- ReYNSeF2 [No. 2]: r²SCAN+rVV10 volume per atom 16 Å^3/atom
- Mn2B [Cmcm]: r2SCAN meta-GGA shear modulus of elasticity 132 GPa, E 295 GPa
- Mn2Li6ON2S [No. 7], transition: Néel: HSE06 fit to orders Néel temperature in the mean-field approximation from a fit to HSE06 energies of magnetic configurations 2357 K, paramagnetic Curie temperature θp by energy-mapping analysis with HSE06 -3691 K, magnon bandwidth from HSE06 energy mapping 239 meV, magnon velocity from HSE06 energy mapping 65.1 km/s
- Ir2CaO5 [No. 12]: r2SCAN meta-GGA ΔEf -1.4 eV/atom
- Y2P2Se6 [No. 4], non-spin-polarized: r²SCAN+rVV10 volume per atom 25 Å^3/atom
- BaAl8V4O17 [P63/mmc]: r²SCAN+U shear modulus of elasticity 93 GPa, E 235 GPa
- LiSi2N3 [No. 36]: r2SCAN meta-GGA ΔEf -1.3 eV/atom
- ScRhIr5SnB [Imm2]: r2SCAN meta-GGA total magnetic moment per atom 0.0 Bohr magnetons per atom
- Mo2HfO5 [No. 2]: r2SCAN meta-GGA ΔEf -2.6 eV/atom
- indium antimonide [No. 164]: the RPA on formation and cohesion (on r²SCAN's orbitals) ACFDT-RPA formation energy -0.11 eV/atom, E_coh (RPA) 2.71 eV/atom [measured: InSb (F-43m): formation enthalpy -30.5 kJ/mol; InSb (zincblende, F-43m): cohesive energy 538 kJ/mol (298 K, atomization enthalpy from thermochemical data)]
- Os2Ca2O7 [No. 227]: HSE06 hybrid DFT volume per atom 12 Å^3/atom [measured: Os2Ca2O7 (Imma): volume 12.22 Å³/atom (diffraction)]
- MoNi2ZnP3 [P3]: r²SCAN+rVV10 total magnetic moment per atom 0.0 Bohr magnetons per atom
- BiZnNa [No. 62], (210) face: r²SCAN+rVV10 specific surface energy 0.5 J/m^2
- Na2Ni2(SO4)3 [C2/c]: r²SCAN+U (remark: not an altermagnet, but too close in energy to one to be ranked) maximum spin polarization of the current over all directions 0.00 %, maximal altermagnetic spin-splitting energy 0.00 eV, average AM spin splitting 0.000 eV
- ZnCa5O6 [No. 12]: r2SCAN meta-GGA ρ 3.83 g/cm³, E_hull (compound itself excluded from the hull) 58 meV per atom, E_coh 5.31 eV/atom
- calcium metagermanate wollastonite [No. 2]: r2SCAN meta-GGA ΔEf -2.5 eV/atom [measured: formation enthalpy -1280 kJ/mol (298 K, thermochemical tables)]